Ta2NbTe6 [Cm] (+0.75% biaxial strain in the (100) plane) was studied in PBE+D3(BJ), where its DOS within ~0.2 eV of EF equals 0.389 states/eV per atom, its E_strain equals 0.705 meV/atom and its average in-plane stress (tensile positive) equals 0.583 GPa.
Within PBEsol, ordered In0.5Ga0.5P0.5Sb0.5 [P3m1] (+1.2% biaxial strain in the (0001) plane) is found to have a unit cell dimension a of 4.276 angstrom, a c-axis lattice parameter of 6.923 angstrom, a mass density of 5.110 g cm⁻³, a mean nearest-neighbor separation of 2.494 angstrom, a minimum first-shell distance around Sb of 2.636 angstrom and a longest Sb bond length in the first coordination shell of 2.825 angstrom.
Within r²SCAN, TiWO5 [Pmm2] (+0.8% uniaxial strain along [010]) is found to have a longest Ti bond length in the first coordination shell of 1.808 angstrom and an average Poisson strain of -0.180 %.
Within LAK, Pb3 Sr1 [Pm-3m] (remark: doubtful) is found to have a DOS within ~0.2 eV of EF of 0.484 states/eV per atom and an average band velocity magnitude at EF of 4.749 10⁵ m/s.
Within MACE-MPA-0 (machine-learned potential), ordered GaSb0.5As0.5 [P-4m2] (-1.5% biaxial strain in the (100) plane) is found to have an E_strain of 4.113 meV/atom and an average in-plane stress (tensile positive) of -1.666 GPa.
ordered Ga0.5Al0.5N [P3m1] (-0.8% biaxial strain in the (0001) plane) was studied in HSE06@PBE, where its calculated electronic band gap equals 4.04 eV.
Experiment gives Al0.5Ga1.5O3 (alloy, monoclinic beta, C2/m) a band gap of 5.15 eV (film, XPS energy loss onset). Ga3AlO6 [Cm] (+1.5% uniaxial strain along [001], other dimensions held) was studied in HSE06@PBE, where its calculated lowest direct bandgap equals 4.182 eV.
When unstrained MnO2 (P42/mnm) is measured, the volume is 9.25 Å³/atom (diffraction). Within CHGNet 0.3.0+D3(BJ) (machine-learned potential), MnO2 [Fd-3m] (-0.75% biaxial strain in the (001) plane) is found to have a volume of 11.4 Å³/atom.